Calculated properties

We ran HSE06 on TiO₂ (titania) (#150) and found that its volume per atom is 10.1 Å3/atom. In experiments on TiO2 (P42/mnm), the volume is 10.38 Å³/atom (diffraction). We ran r²SCAN on intermetallic Pt₂Ga (#225) and found that its net magnetic moment μ is 0.00 Bohr magnetons per atom. We ran r²SCAN on ScFeRh2 (P4/mmm) (remark: the magnetic order is undecided) and found that its net magnetic moment μ is 0.00 Bohr magnetons per atom. We ran r2SCAN+rVV10 on the potassium oxide K₃O (#193) and found that its K_0 is 4 GPa. We ran anisotropic Eliashberg theory in r2SCAN on the indium sulfide In₅S₇ (#12) and found that its r2SCAN superconducting critical temperature from the anisotropic Eliashberg equations with any spin–orbit coupling (SOC) correction applied is 0.0 K. When the (101) surface of Sc2Ni2SnTe (P-4m2) (no spin) is calculated with r2SCAN+rVV10 (remark: may be polar), the surface energy γ is 1.67 J m⁻². We ran r²SCAN on the strontium rhodium boride SrRh₃B₂ (#191) and found that its K_0 is 197 GPa. We ran Boltzmann equation in r2SCAN on SnGe₂O₆ (#136) (temperature: 300, grain: 20) and found that its direction-averaged lattice contribution to the thermal conductivity at 300 K from Boltzmann transport theory at the r2SCAN level is 24.46 W/(m K), its lattice contribution to the thermal conductivity along the least conducting axis at 300 K, calculated by solving the BTE with the r²SCAN functional is 22.69 W/(m K), its max-to-min anisotropy ratio of the phonon thermal conductivity at 300 K from r²SCAN BTE calculations is 1.23, its average phonon linewidth-to-frequency ratio at 300 K from the Boltzmann transport equation with r2SCAN is 0.99 %, its fraction of the phonon thermal conductivity carried by interband tunneling at 300 K (r2SCAN BTE) is 2.05 % and its average lattice thermal conductivity at 300 K for a grain size of 20 nm (r2SCAN) is 8 W/(m K). We ran r2SCAN+rVV10 on CuCdBS₃ (#9) and found that its computed bandgap is 1.77 eV. When the lanthanum zinc titanium sulfide La₃ZnTiS₇ (#173) (gap: HSE06, wavelength: 589, thickness: 30) is calculated with r2SCAN with independent particles and HSE06's gap, at long wavelengths, the independent-particle refractive index in the long-wavelength limit is 2.55 and the long-wavelength birefringence in the independent-particle approximation is 0.262. We ran r²SCAN on CsHf₂Zr₄Si₃Te₆ (#12) and found that its plasma frequency ω_p along a is 3.62 eV, its plasma frequency along the b axis is 3.62 eV, its ω_p,c is 0.16 eV and its intermediate-to-minimum plasma frequency ratio is 12.1. When intermetallic Pb₂Bi (#164) is calculated with optB86b-vdW, the crystal density is 11.19 g/cm³ and the density of states at the Fermi level is 0.601 per eV per atom. When Be₂SiO₄ (beryllium silicate) (#148) (temperature: 300) is calculated with r²SCAN, the lattice contribution to the c-axis thermal conductivity at 300 K from Boltzmann transport theory at the r2SCAN level is 80.83 W/(m K) and the κ_lat/α_linear (r2SCAN, 300 K) is 19.69 MW/m. We ran PBEsol on Nb3Ga (Cmcm) and found that its heat of formation is -0.23 eV atom⁻¹. We ran r2SCAN+U on GaSnVO5 (P-1) and found that its computed bandgap is 1.66 eV. We ran r2SCAN's bands fitted to HSE06's (with spin-orbit coupling) on the barium copper scandium sulfide BaCuScS₃ (#63) and found that its HSE06 band gap of the underlying bands, including spin–orbit coupling is 1.76 eV.